Calculated properties

We ran r²SCAN0 on CaO4W in I4_1/amd and found that its volume is 14.9 Å³ per atom. When CaO4W (I41/a) is measured, the volume is 13.03 Å³/atom (diffraction).

We ran DFT (r2SCAN) on RhSbTe in P213 and found that its volume is 22.4 Å³ per atom.